{"formula": "USb2", "sg": "P4/nmm", "xc": "vdW-DF-cx+SOC", "remark": "doubtful: the run may have ended in a false, metastable or unconverged electronic or spin state", "maximum atom-resolved spin moment [μB]": 1.308, "largest single-atom μ_orb (magnitude) [μB]": 2.202, "expt.": "ordered moment = 1.9 μB (single crystal, for U, elastic neutron scattering)"}
{"formula": "TiMn2Pt", "sg": "P4/mmm, #123", "case": "↑↓↑↓ spin order", "xc": "PBEsol", "maximum atom-resolved spin moment [μB]": 2.079, "energy relative to the ferromagnetically initialized state [meV per Mn atom]": 3.604, "DOS near EF (about ±0.4 eV) [states/eV per atom]": 1.182}
{"formula": "CuMoO4 (copper(II) molybdate)", "sg": "Cmcm, #63", "xc": "HSE06", "maximum atom-resolved spin moment [μB]": 0.770}
{"formula": "BaMnOsO6", "sg": "P312", "xc": "r²SCAN", "maximum atom-resolved spin moment [μB]": 2.693}
{"formula": "TiMoNbO6", "sg": "P-31c, #163", "xc": "vdW-DF2", "remark": "not the ground state", "maximum atom-resolved spin moment [μB]": 2.136}
{"formula": "NiCO5", "sg": "P1, #1", "case": "↑↓↑↓ spin order", "xc": "PBE0", "maximum atom-resolved spin moment [μB]": 1.619, "magnetic energy difference E − E(FM start) [meV per Ni atom]": 0.421}
{"formula": "MnRh3Ga2", "sg": "P-3m1, #164", "case": "parallel spin alignment", "xc": "r²SCAN", "maximum atom-resolved spin moment [μB]": 3.942}
{"formula": "VCrO2", "sg": "R-3m", "case": "spins parallel", "xc": "WC", "maximum atom-resolved spin moment [μB]": 1.987}
{"formula": "Mn3AsCl2Br", "sg": "Pm", "xc": "HSE06", "maximum atom-resolved spin moment [μB]": 4.545}
{"formula": "Sr2VGeO6", "sg": "Fm-3m, #225", "xc": "HSE06", "maximum atom-resolved spin moment [μB]": 1.109}
{"formula": "V2Pt2Se5Te3", "sg": "P3m1", "xc": "HSE06", "maximum atom-resolved spin moment [μB]": 1.620}
{"formula": "TaNb2MoCo8", "sg": "P3m1, #156", "case": "at 10 GPa", "xc": "rev-vdW-DF2", "remark": "doubtful", "maximum atom-resolved spin moment [μB]": 0.000}
{"formula": "VOCl2", "sg": "C2/m", "case": "on the lattice of NbOCl2", "xc": "r2SCAN+rVV10", "maximum atom-resolved spin moment [μB]": 1.158}
{"formula": "Pb2FeTaO6", "sg": "Pmm2", "case": "+2% uniaxial strain along [001], other dimensions held", "xc": "LAK", "remark": "not the ground state", "maximum atom-resolved spin moment [μB]": 4.149, "expt.": "unstrained Pb2FeTaO6 (alloy, R3m): ordered moment = 3.08 μB (for Fe, 10 K, neutron powder diffraction)"}
{"formula": "TlNiScF6", "sg": "P312", "xc": "HSE06", "maximum atom-resolved spin moment [μB]": 1.789}
{"formula": "H4MnAs3NS6", "sg": "R3", "xc": "HISS", "maximum atom-resolved spin moment [μB]": 4.600}